Computed values

Calculations on Al2Pd5Yb (No. 139) with DFT-r2SCAN yield a mean Yb Bader volume of 14.0 Å^3, a mean Pd Bader volume of 19.9 Å^3 and a mean Al Bader volume of 5.7 Å^3.

With r²SCAN+rVV10 shifted to the HSE06 gap, we obtain for NbAg3F8 (No. 21) an a-axis refractive index at 589 nm of 1.59, a real part of the refractive index for E ∥ b at 589 nm of 1.61 and a refractive index along the c axis at 589 nm of 1.69.

Calculations on GaAg3Ba3 (No. 12) with DFT-r2SCAN yield a ΔEf of -0.29 eV atom⁻¹.

Calculations on ZrEuRbF7 (No. 63) with DFT-r2SCAN yield a m*_DOS (electrons) of 11 m₀, an effective DOS Nc (T = 300 K) of 9.1e+20 per cm³, an energy distance to the next-lowest conduction band with the same spin orientation of 0.00 eV, an energy of the opposite-spin conduction band minimum above the CBM of 0.10 eV, a hole density-of-states effective mass of 36 m₀ and a NV (300 K) of 5.5e+21 per cm³.

With DFT-HSE06, we obtain for MnBaO3 (No. 187) a calculated bandgap energy of 3.50 eV.

Experimentally, Al2Mn3Si3O12 (Ia-3d) has a bulk modulus of 178.8 GPa (Brillouin scattering). With r²SCAN+U, we obtain for spessartine (Al2Mn3Si3O12) a K0 of 179 GPa.

With DFT-r2SCAN, we obtain for B2 CuPd (No. 221) a 11 component of the elastic stiffness tensor in Voigt notation of 196 GPa, a 12 component of the elastic stiffness tensor in Voigt notation of 163 GPa and a 44 component of the elastic stiffness tensor in Voigt notation of 100 GPa.

With DFT-r2SCAN, we obtain for CuBiBa2O6 (No. 139) a Drude plasma energy ħΩ_p of 0.43 eV, a Fermi velocity vF (rms) of 1.53 ×10⁵ m/s, a figure of merit ρ0λ of 476 ×10⁻¹⁶ Ω m², a lowest free-carrier plasma energy of 0.33 eV, a maximum plasma energy ħω_p of 0.58 eV and a ρ × λ (best axis) of 347 ×10⁻¹⁶ Ω m².

With r²SCAN+rVV10 shifted to the HSE06 gap, we obtain for AgKBr4 (No. 15) a static refractive index n(0) of 2.73, a high-frequency dielectric constant of 7.43, an index of refraction at 589 nm of 2.38, a long-wavelength refractive-index anisotropy of 0.399, a birefringence Δn at 589 nm of 1.762 and an E_onset (direct absorption, α = 1/μm) of 1.41 eV.

With DFT-r2SCAN, we obtain for RhBa2H5 (No. 107) a Vzz(Ba) of 5.93 ×10²¹ V/m², a barium electric field gradient (EFG) asymmetry parameter of 0.83, a magnitude of the Ba quadrupole coupling constant of 33.9 MHz, a maximum barium nuclear quadrupole resonance (NQR) frequency of 18.8 MHz, a Vzz(Rh) of -2.91 ×10²¹ V/m² and a rhodium electric field gradient (EFG) asymmetry parameter of 0.00.

With r²SCAN+rVV10, we obtain for Ra3MnThS6 (R-3c) an average partial charge on radium by Bader partitioning of 1.52 e, an average partial charge on manganese by Bader partitioning of 1.24 e, an average partial charge on thorium by Bader partitioning of 2.30 e and an average partial charge on sulfur by Bader partitioning of -1.35 e.

With DFT-r2SCAN, we obtain for Al2Au4MgSr (No. 166) a bare intraband plasma frequency ħω_p of 5.80 eV, a minimum unscreened ħω_p over polarizations of 3.56 eV, a ħω of the lowest plasmon of 11.20 eV, a localised surface plasmon Q factor (−ε1/ε2) for 633 nm light of 0.95, a total solar absorptance of an opaque surface of 26 % and a luminous transmittance T_lum for a 10 nm thin film of 28 %.

Calculations on AgGd3SiS7 (No. 173) with DFT-r2SCAN yield a magnetization of 0.32 T.

With DFT-r2SCAN, we obtain for C13H9Cl2N5OS2 (No. 2) an electronic band gap at the r2SCAN level without SOC of 2.99 eV.

Calculations on Rb3SeF (No. 221) with r²SCAN+rVV10 shifted to the HSE06 gap yield a static refractive index n(0) of 1.84, a high-frequency dielectric constant of 3.38, an index of refraction at 589 nm of 1.92, an Abbe number of 12, an E_onset (direct absorption, α = 1/μm) of 3.05 eV and a calculated onset–gap separation (E_onset − E_gap) of 0.02 eV.

Calculations on Ti4CaSe8 (No. 166) with DFT-HSE06 yield a calculated bandgap energy of 0.28 eV.

With DFT-r2SCAN, we obtain for RuSnBaO6 (No. 163) a magnitude of the O quadrupole coupling constant of 4.53 MHz and a maximum oxygen nuclear quadrupole resonance (NQR) frequency of 1.31 MHz.

Calculations on Sr2PdGaN (P21/m) with DFT-r2SCAN yield a 44 component of the elastic stiffness tensor in Voigt notation of 19.7 GPa, a 55 component of the elastic stiffness tensor in Voigt notation of 26.0 GPa, a 66 component of the elastic stiffness tensor in Voigt notation of 15.6 GPa, a 15 component of the elastic stiffness tensor in Voigt notation of -5.9 GPa, a 25 component of the elastic stiffness tensor in Voigt notation of 0.0 GPa and a 35 component of the elastic stiffness tensor in Voigt notation of 11.1 GPa.

Calculations on Mg2Au8Ga (Immm) with DFT-r2SCAN yield a DOS at EF of 0.26 per eV per atom.

With DFT-r2SCAN, we obtain for ZnNi16Y2 (No. 160) a magnetization M of 0.38 μ_B/atom.

With DFT-r2SCAN, we obtain for Cu3SiS4 (No. 31) a 11 component of the elastic stiffness tensor in Voigt notation of 130 GPa, a 12 component of the elastic stiffness tensor in Voigt notation of 71.5 GPa, a 13 component of the elastic stiffness tensor in Voigt notation of 52.9 GPa, a 22 component of the elastic stiffness tensor in Voigt notation of 131 GPa, a 23 component of the elastic stiffness tensor in Voigt notation of 55.6 GPa and a 33 component of the elastic stiffness tensor in Voigt notation of 181 GPa.

With DFT-r2SCAN, we obtain for PdNi2 (No. 227) a μ_Ni of 0.77 μ_B and a μ_Pd of 0.16 μ_B.

With DFT-HSE06, we obtain for neptunite (Ti2Fe2LiNa2KSi8O24) a size of the largest magnetic moment inside any iron atomic sphere of 3.40 μ_B.

With DFT-r2SCAN, we obtain for Au2AgRhLa4 (No. 166) an average partial charge on lanthanum by Bader partitioning of 1.38 e, an average partial charge on rhodium by Bader partitioning of -1.69 e, an average partial charge on silver by Bader partitioning of -0.92 e and an average partial charge on gold by Bader partitioning of -1.46 e.

With DFT-r2SCAN, we obtain for Ga5Pd2Y4 (No. 10) a real part of the dielectric function at 633 nm of -6.4 and an ε2 at 633 nm of 15.

Calculations on Al4Mg3Ge2 (No. 189) with DFT-r2SCAN yield a DOS at EF of 0.33 per eV per atom.

Calculations on C2H9N2O5PTi (No. 14) with DFT-HSE06 yield a calculated bandgap energy of 4.92 eV.

With DFT-r2SCAN, we obtain for Ni2CaSrP2 (No. 164) an optical reflectivity R at 450 nm of 43 %, an optical reflectivity R at 550 nm of 48 %, an optical reflectivity R at 633 nm of 52 % and an optical reflectivity R at 650 nm of 54 %.

Calculations on RbCON4H (No. 2) with DFT-r2SCAN yield a Pugh's ductility index (B/G) of 2.39, a longitudinal sound velocity of 3.37 km s⁻¹, a vt of 1.75 km s⁻¹, a Debye velocity of 1.96 km s⁻¹, a TD of 242 K and an amorphous limit of the lattice thermal conductivity of 0.66 W m⁻¹ K⁻¹.

Calculations on Pd6As (No. 123) with DFT-r2SCAN yield an average partial charge on palladium by Bader partitioning of -0.05 e and an average partial charge on arsenic by Bader partitioning of 0.30 e.

Calculations on CaK2I2Br2 (No. 71) with r²SCAN+rVV10 yield a splitting of the top two valence bands of 0.16 eV.

Calculations on AlGaZn3Se6 (No. 146) with DFT-r2SCAN yield an electronic band gap at the r2SCAN level without SOC of 2.10 eV.